DFT results

Formula; Symmetry; System; Method; Remark; Result; lab value
Mo4SSe3Te4; Pm; neutral Se vacancy (site 3 of 3), 24-atom cell; TPSS; doubtful; "net spin magnetic moment per cell 0.125 Bohr magnetons; largest local magnetic moment (spin contribution) 0.066 Bohr magnetons"; -
MnFeTe2; P-3m1; -; MACE-MPA-0 (machine-learned potential); without LO-TO splitting; highest-frequency Γ mode without LO–TO splitting 159 cm-1; -
WMo3Se8; Pmm2; -; r²SCAN+rVV10; -; "cell length a 3.308 Å; lattice parameter b 13.12 Å; c-axis length 5.731 Å"; -
AgCu3O2; R-3m; neutral Ag antisite on the Cu site, supercell size: 24 atoms, reference: pure elements; r²SCAN+D3(BJ); -; E_form 0.64 eV; -
MnSb; P63/mmc; (11-20) surface plane, 8.0-Å-thick slab; PET-OMat-S (machine-learned potential); -; γ_surf 0.89 J/m²; -
GaScIn2O6; R3; -; DFT-HSE06; doubtful: it includes the strain energy of another functional's geometry; mixing energy relative to GaIn3O6 and GaSc3O6 in the R3 structure 4.719 meV atom⁻¹; -
MgTi2P2O10; P21/c; neutral P vacancy, 30-atom cell, from the pure elements; SevenNet-l3i5+D3(BJ) (machine-learned potential); -; E_form 12.57 eV; -
LuPd3; Pm-3m; (1 1 1) surface plane, 4.6-Å-thick slab; rev-vdW-DF2; doubtful: it includes the strain energy of another functional's geometry; γ_surf 1.70 J/m²; -
GaS; R-3m; 2D slab, number of layers: 3; MACE-MPA-0+D3(BJ) (machine-learned potential); -; energy of cleavage 0.31 J/m²; -
Cd3SeTe2; I-4m2; (1 0 0) surface plane, 9.0-Å-thick slab; MACE-MPA-0 (machine-learned potential); -; γ_surf 0.18 J/m²; -
Pb4SnS4Se; R3m; Sb incorporated on the Pb sublattice (site 3 of 4), 8.33% Sb doping; DFT-PBE; -; "cell length a 4.216 Å; c-axis length 52.52 Å; average bond length at the dopant site (6 nearest neighbors) 2.892 Å; relative change in volume per atom -0.657 %"; -
orthorhombic GeS; Pnma; sheet, 3 layers; DFT (LDA); -; calculated bandgap 1.27 eV; GeS (Pnma): band gap 1.6 eV (nanostructure, 60 layers, absorption edge)
MoWO6; P4mm; N incorporated on the O sublattice (next to 1 W), site fraction 1/24; DFT-PBE; -; calculated HOMO-LUMO energy gap ΔEHL 0.000 eV; -
TaNbN2; P-6m2; -; DFT-r2SCAN; -; mean density of states in a window of roughly ±0.4 eV centred on EF 0.067 states/eV per atom; -
antifluorite Rb2Se; Fm-3m; (110) surface, 17.2 Å film; DFT-PBE; -; electron affinity χ 1.83 eV; -
Pb2Si; Imm2; (0 1 0) surface plane, 6.9-Å-thick slab; DFT-PBE; doubtful: the cells may differ in a second way, such as a distortion that only some of them made, so their differences needn't come from the stated change; "average nearest-neighbor distance 2.727 Å; film thickness t from the outermost nuclear positions 4.746 Å; minimum atomic pair distance r_min 2.425 Å"; -
CdHg3Te4; P-43m; -; PET-MAD-S 1.6 (machine-learned potential); -; "polycrystalline shear modulus in the Voigt-Reuss-Hill approximation 9.06 GPa; Hill Young's modulus EH 25.20 GPa; mixing energy relative to CdTe and HgTe in the F-43m structure 0.323 meV atom⁻¹; νH 0.391; aggregate compressional wave velocity VP 2.653 km/s; speed of sound (shear waves, polycrystal) 1.125 km/s"; -
In; I4/mmm; -; r²SCAN+D4; -; "mean density of states in a window of roughly ±0.2 eV centred on EF 0.462 states/eV per atom; mean Fermi velocity ⟨vF⟩ 15.35 10⁵ m/s"; -
TaWMo; Amm2; (0 1 0) surface plane, 6.8-Å-thick slab; WC; -; work function φ 4.49 eV; -
K4ZnAs2; R-3m; (11-20) surface plane, 14.2-Å-thick slab; RPBE; -; calculated lowest direct band-gap energy E_dir 0.478 eV; -
In2TeS; Pmn21; (1 0 0) surface plane, 8.5-Å-thick slab; DFT-PBE; -; "average nearest-neighbor distance 2.576 Å; film thickness t from the outermost nuclear positions 7.473 Å; minimum atomic pair distance r_min 2.417 Å"; -
Al3GaN4; P-43m; -; DFT-PBEsol; -; mixing energy relative to GaN and AlN in the F-43m structure 0.522 meV atom⁻¹; -
Bi2AlFeO6; R3; Cd substituting for Fe, 1 in 4; DFT-PBEsol; not the ground state; substitutional energy 1.34 eV; -
Al4Sb3As; P-43m; neutral Sb antisite on the As site, supercell size: 32 atoms, reference: pure elements; MACE-MPA-0 (machine-learned potential); -; E_form 0.51 eV; -